{"formula": "WZn2O4", "sg": "Imm2", "case": "gap: G0W0, wavelength: 248, thickness: 500", "xc": "r²SCAN with independent particles and G0W0's gap, where absorption reaches 1 per μm", "remark": "by direct transitions alone, 0.16 eV above the indirect gap", "optical absorption edge taken at α = 1 μm⁻¹ [eV]": 2.02}
{"formula": "GdScO3", "sg": "P63cm", "case": "temperature: 300, grain: 20", "experiment": "GdScO3 (Pnma): thermal conductivity = 3.5 W/(m K) (350 K, 3-omega)", "xc": "Boltzmann equation in r²SCAN", "remark": "without scattering by spins", "BTE-calculated mean phonon thermal conductivity κ_ph at 300 K using the r²SCAN functional [W/(m K)]": 10.97, "worst-direction phonon thermal conductivity k_ph at 300 K (Boltzmann transport, r2SCAN) [W/(m K)]": 10.22, "κ_L anisotropy (max/min) at 300 K from the r²SCAN phonon BTE": 1.11, "average lattice thermal conductivity at 300 K for a grain size of 20 nm (r2SCAN) [W/(m K)]": 3.63}
{"formula": "Zn3MgO4", "sg": "Cm", "xc": "a fit to the RPA's screening (on r²SCAN's bands)", "reciprocal screening length [Å⁻¹]": 1.39}
{"formula": "Ga3Cu", "sg": "Immm", "xc": "phonons alone in r²SCAN, at 300 K", "r2SCAN electron mean free path at 300 K [nm]": 8.4}
{"formula": "wurtzite cadmium oxide", "xc": "HSE06", "BTE-calculated a-axis lattice thermal conductivity κ_L at T = 300 K at the HSE06 level [W/(m K)]": 18.92, "phononic thermal conductivity κ_ph parallel to the crystallographic b axis at 300 K from the BTE at the HSE06 level [W/(m K)]": 18.92, "phonon thermal conductivity along c at 300 K from Boltzmann transport calculations with the HSE06 hybrid functional [W/(m K)]": 24.52, "κ-weighted median phonon MFP (HSE06, BTE, 300 K) [nm]": 41.6, "κ_L,avg (300 K, isotopically pure, BTE, HSE06) [W/(m K)]": 21.70, "fraction of the scattering of heat-carrying phonons arising from four-phonon (4ph) processes in an HSE06 Boltzmann transport calculation at 300 K [%]": 13.0}
{"formula": "ZnPtY4", "sg": "F-43m", "xc": "r²SCAN", "compression modulus [GPa]": 62}
{"formula": "InPtGe (201) surface", "sg": "P4/nmm", "xc": "r²SCAN", "surface formation energy [J m⁻²]": 0.88}
{"formula": "ThSrN2", "sg": "R-3m", "xc": "r²SCANh", "calculated minimum direct band gap [eV]": 1.84, "calculated band gap including spin-orbit coupling [eV]": 1.53, "mass density [g/cc]": 7.92, "signed distance to the hull of all other phases (positive above) [meV per atom]": -182}
{"formula": "Bi2Te3-type indium(III) telluride", "experiment": "In2Te3 (F-43m): volume = 35.18 Å³/atom (diffraction)", "xc": "r²SCAN+rVV10", "average volume per atom [A^3/atom]": 30.9}
{"formula": "InBiS3", "sg": "P2_1/m", "case": "temperature: 600, bands: hse06, carriers: electrons, doping: 19", "xc": "r²SCAN's bands fitted to HSE06's (without spin-orbit coupling)", "HSE06 bandgap used in the calculation [eV]": 1.96}
{"formula": "CuCaP", "sg": "P6_3/mmc", "xc": "G₀W₀@r²SCAN", "τ_e at 2 eV (G₀W₀) [fs]": 11.7, "hot-electron inelastic mean free path at 2 eV calculated with G0W0 [nm]": 5.3, "hot-electron inelastic mean free path at 5 eV calculated with G0W0 [nm]": 1.2, "G0W0 quasiparticle lifetime of holes 2 eV below the Fermi level [fs]": 13.4, "inelastic scattering length of holes at 2 eV in the G0W0 approximation [nm]": 5.0}
{"formula": "Nb2NaO4", "sg": "Imm2", "xc": "r²SCAN", "net transport spin polarization along the majority-spin direction [%]": -17, "minimum plasma frequency over all directions [eV]": 0.35, "free-carrier plasma frequency along the direction where it is highest [eV]": 2.93, "ρλ product [10⁻¹⁶ Ω m²]": 23.2, "resistivity–mean free path product along the most favorable axis [10⁻¹⁶ Ω m²]": 15.6, "ρλ along the worst axis [10⁻¹⁶ Ω m²]": 562.1}